Computed values

Q: What does PET-OMat-S (machine-learned potential) give for alpha-quartz silicon(IV) oxide (P3_121) (remark: without LO-TO splitting)?
A: The ω_max(Γ) is 1134 cm^-1.
As measured, SiO2 (P3121) has a highest zone-centre phonon of 1157 cm⁻¹ (1.5 K, infrared reflectivity fit).

Q: What does LDA give for monoclinic InBAl2As4 (Pm) ([100] axis strained uniaxially by -1.6%)?
A: The mean atomic volume is 21 Å3/atom.

Q: What does PBE+D3(BJ) give for wurtzite aluminium arsenide (P6_3mc) ((0001)-plane biaxial strain: +2%)?
A: The theoretical VBM–CBM gap is 1.4 eV.
Experimentally, unstrained AlAs (F-43m) has a band gap of 2.15 eV (300 K).

Task: estimate the r²SCAN result for trigonal TiMo4Cr3N8 (P3m1) (8 GPa).
Answer: theoretical VBM–CBM gap 0.0 eV

Q: What does PBEsol give for rhombohedral magnesium germanium nitride (R3m) ((0001)-plane biaxial strain: +0.75%) (remark: doubtful: the gap is so narrow that the bands may be crossed or inverted)?
A: The theoretical E_g^dir is 0.130 eV.
When MgGeN2 (Pna21) is measured, the band gap is 4.28 eV (film, optical transmittance).

Task: estimate the MACE-MPA-0 (machine-learned potential) result for monoclinic Sr2Sn2As3Cl3 (Cm).
Answer: mean atomic volume 30 Å3/atom

Task: estimate the PBE result for monoclinic ordered In0.5Ga1.5O3 (Cm) ((001)-plane biaxial strain: +0.5%).
Answer: longest Ga–neighbour distance in the first coordination sphere 2.153 Å and strain along the (001) plane normal -0.305 %

Q: What does LDA give for VNbO4 (P-4m2)?
A: The theoretical VBM–CBM gap is 0.0 eV.

Task: estimate the optB86b-vdW result for orthorhombic Cr3B4 (Immm) ((100)-plane biaxial strain: +1.5%).
Answer: DOS near E_F (about ±0.2 eV) 0.670 states/eV per atom, strain energy 7.026 meV per atom and avg. in-plane stress (+ = tension) 9.501 GPa

Task: estimate the PET-OMat-S+D3(BJ) (machine-learned potential) result for Ti2Ni2AlP (R3m).
Answer: E_form -0.7 eV per atom

Q: What does PBEsol give for orthorhombic cadmium aluminum oxide (Imma)?
A: The mean atomic volume is 11 Å3/atom.

Q: What does LDA give for 15R-zinc monosulfide?
A: The mean atomic volume is 19 Å3/atom.
As measured, ZnS (R3m) has a volume of 19.85 Å³/atom (15-layer polytype, diffraction).